{"compound": "NaH2PO4", "space_group": "Fdd2", "method": "PBEsol", "atomic volume [Å3/atom]": 10, "experiment": "NaH2PO4 (P21/c): volume = 11.51 Å³/atom (diffraction)"}
{"compound": "LiTiIrSn", "space_group": "F-43m", "method": "HSE06", "remark": "without LO-TO splitting", "highest Γ-point phonon frequency [1/cm]": 414}
{"compound": "Hf4GaGeSi2", "space_group": "P-6m2", "method": "PBEsol", "remark": "without LO-TO splitting", "highest Γ-point phonon frequency [1/cm]": 385}
{"compound": "Ag2ScTlS4", "space_group": "I-4", "method": "HSE06", "calculated energy gap [eV]": 1.9}
{"compound": "Mo4Cr3WMn4Mg4", "space_group": "P-43m", "method": "r²SCAN", "remark": "doubtful", "heat of formation [eV/atom]": 0.3}
{"compound": "W2GaC", "space_group": "R3m", "method": "HSE06", "elastic stiffness coefficient c13 [GPa]": 196.7, "elastic stiffness coefficient c33 [GPa]": 387.0, "elastic stiffness coefficient c44 [GPa]": 141.3, "isotropic Poisson ratio (VRH)": 0.286, "polycrystalline longitudinal sound velocity [km s⁻¹]": 5.187, "isotropic aggregate VS [km s⁻¹]": 2.841}
{"compound": "NaBaSnNbO6", "space_group": "F-43m", "method": "MACE-MPA-0 (machine-learned potential)", "G_VRH [GPa]": 85.86, "modulus of elasticity (Hill average) [GPa]": 215.4, "elastic stiffness coefficient c11 [GPa]": 279.0, "elastic stiffness coefficient c12 [GPa]": 79.67, "elastic stiffness coefficient c44 [GPa]": 77.72, "isotropic Poisson ratio (VRH)": 0.254}
{"compound": "Fe2NiB2", "space_group": "P4/mbm", "method": "HSE06", "total magnetic moment per atom [μ_B/atom]": 1.1}
{"compound": "LiSr2AuO4", "space_group": "P4/mmm", "system": "biaxial ε∥ = +1%, (001) plane", "method": "TASK", "harmonic average of the effective mass of holes over crystal directions [m_e]": 1.363}
{"compound": "C13H12Cl2N2OZn", "space_group": "P-1", "system": "2 GPa", "method": "MS0", "remark": "doubtful", "harmonic average of the effective mass of holes over crystal directions [m_e]": 5.464}
{"compound": "ordered PbTe0.5Se0.5", "space_group": "P4mm", "method": "PBEsol", "heat of formation [eV/atom]": -0.3}
{"compound": "PdF2-type NiF2", "system": "tetrahedral magnetic structure", "method": "HSE06", "calculated energy gap [eV]": 5.6, "experiment": "NiF2 (P42/mnm): band gap = 9.0 eV"}
{"compound": "FeAg2", "space_group": "Pnma", "method": "OFR2", "remark": "doubtful: it includes the strain energy of another functional's geometry", "heat of formation [eV/atom]": 0.3}
{"compound": "Au2InBi", "space_group": "P4/mmm", "system": "-2.25% uniaxial deformation along [100]", "method": "HSE06", "remark": "doubtful: the k-mesh, or the interpolation on it, may be too coarse", "atomic volume [Å3/atom]": 25}
{"compound": "PdInF6", "space_group": "C2/m", "method": "LDA", "remark": "doubtful: it includes the strain energy of another functional's geometry", "heat of formation [eV/atom]": -1.9}
{"compound": "YCd2", "space_group": "Cmcm", "method": "MACE-MPA-0 (machine-learned potential)", "atomic volume [Å3/atom]": 25, "experiment": "YCd2 (P-3m1): volume = 24.09 Å³/atom (diffraction)"}